Computed values

crystal & symmetry & case & method & remark & result & measured \\
\hline
LaZrNO$_{2}$ & I2$_{1}$2$_{1}$2$_{1}$ & lattice fixed to that of LaTiNO$_{2}$ & r2SCAN & - & average nearest-neighbor distance 2.086 angstrom; average nearest-neighbor distance at the 6-coordinate Zr site 2.046 angstrom & - \\
Sc$_{2}$O$_{3}$ & R$\bar{3}$c & uniaxially strained by -3% along [1$\bar{1}$00], zero transverse strain & rigid-ion Morse (force field) & without LO-TO splitting & ω$_{max}$(Γ) 800 cm⁻¹ & unstrained Sc2O3 (Ia-3): highest zone-centre phonon 669 cm⁻¹ (powder, Raman) \\
AuGaTe2 & P-3m1 & - & r2SCAN & - & lattice constant a 4.054 angstrom; cell parameter along the c axis 6.995 angstrom; volumetric mass density 8.703 g/cc; average nearest-neighbor distance 2.913 angstrom & - \\
MnAl$_{4}$ & Im$\bar{3}$m & - & LDA & - & largest local magnetic moment (spin contribution) 0.585 μB & - \\
SnCdO$_{2}$ & P4mm & lattice fixed to that of SnZnO$_{2}$ & vdW-DF & - & direction-averaged hole mass m$_{h}$ (harmonic mean) 0.712 m₀ & - \\
CuGaSi & P4/nmm & ε$_{biax}$ = -3% in the (001) plane & LDA & - & cell volume per atom 15.0 A^3/atom & - \\
PtRuGeSi & Pmc2$_{1}$ & - & PBEsol & doubtful & N(E) within ~0.2 eV of E$_{F}$ 0.110 states/eV per atom & - \\
Mg2CdZnS4 & P4mm & at 3 GPa & PET-OMAD-S (machine-learned potential) & - & cell volume per atom 17.1 A^3/atom & - \\
LiCuZrS$_{3}$ & Cmcm & - & PET-OMat-S (machine-learned potential) & - & softest optical mode frequency at q = 0 (negative if unstable) -38.42 cm⁻¹ & - \\
Co6PtNi & P4/mmm & - & PBE+rVV10L & - & net magnetic moment μ 1.40 μ_B/atom & - \\
ordered Mg$_{0.5}$Zn$_{0.5}$Se & Cm & - & PBEsol & - & cell volume per atom 24.2 A^3/atom & - \\
MnSe & Fm-3m & - & MACE-MPA-0 (machine-learned potential) & not the ground state & formation energy -0.38 eV atom⁻¹ & formation enthalpy -149 kJ/mol, or -0.772 eV/atom (cubic, 298 K) \\